Simulation summary

Calculations on IrCoNiSi6 in Imm2 with MACE-MPA-0 (machine-learned potential) (remark: without LO-TO splitting) yield a highest phonon wavenumber at q = 0 (without LO–TO splitting) of 382 cm^-1.
With DFT-PBEsol, we obtain for NaLi2Rh3O6 in R-3 a cell volume per atom of 10.2 Å³/atom.
With PET-OMat-S (machine-learned potential), we obtain for RbBiS2 in R3m a cell volume per atom of 29.5 Å³/atom.
With DFT-PBEsol, we obtain for Mg2AuInS4 in I-42m a computed VBM–CBM gap of 1.07 eV.
Calculations on Hg3Zn3Se4Te2 in P3m1 with B3LYP (remark: doubtful: the k-mesh, or the interpolation on it, may be too coarse) yield a computed Eg^dir of 0.391 eV.
In experiments on unstrained SnO (P4/nmm), the volume is 17.48 Å³/atom (diffraction). With rVV10, we obtain for α-SnO in P4/nmm (-2.4% uniaxial strain along [110]) a cell volume per atom of 18.5 Å³/atom.
Calculations on Hf3S4Te2 in P3m1 with v2-sregTM yield a DOS near EF (about ±0.2 eV) of 0.228 states/eV per atom.
Calculations on PbRuO3 in Pnma with DFT-PBEsol yield a distance from Pb to its farthest first-shell neighbor of 2.501 Å.
Calculations on LaYNi4Ga2 in P-6m2 (under biaxial strain of +2.4% in the (0001) plane) with DFT-r2SCAN yield a DOS near EF (about ±0.2 eV) of 0.589 states/eV per atom, a strain energy per atom of 11.76 meV/atom and an average in-plane stress (tensile positive) of 4.625 GPa.
With DFT-r2SCAN, we obtain for LuCo2As2 in I4/mmm an E_form of -0.65 eV per atom.
With PBE0@PBE, we obtain for Y2HfO5 in Cmcm a computed Eg^dir of 6.762 eV.
With DFT-r2SCAN, we obtain for Sn2Te in P6_3/mmc (remark: doubtful) a DOS near EF (about ±0.2 eV) of 0.589 states/eV per atom.